NaInO2 (space group R-3m) by revTPSS => lattice parameter a 3.251 Å, lattice parameter c 16.484 Å [experiment: a = 3.235, c = 16.35 Å (CsCl2I type)]
ReCl3 (space group No. 166) by DFT (LDA) => lattice parameter a 9.993 Å, lattice parameter c 20.378 Å [experiment: a = 10.33, c = 20.36 Å (diffraction)]
EuF3 (space group Pnma) by DFT (r2SCAN) => lattice parameter a 6.640 Å, b-axis length 7.017 Å, lattice parameter c 4.368 Å [experiment: a = 6.616, b = 7.013, c = 4.392 Å (diffraction, on the paper's own axes)]
SbF3 (space group Ama2) by BEEF-vdW => lattice parameter a 7.337 Å, b-axis length 7.817 Å, lattice parameter c 5.230 Å [experiment: a = 7.26, b = 7.46, c = 4.95 Å (diffraction, on the paper's own axes)]